C12H25Cl3CuN4 (R3): calculated and measured properties

Volume: calculated: r²SCAN+rVV10 8.47 Å³/atom | lab: 8.82 Å³/atom (293 K, diffraction)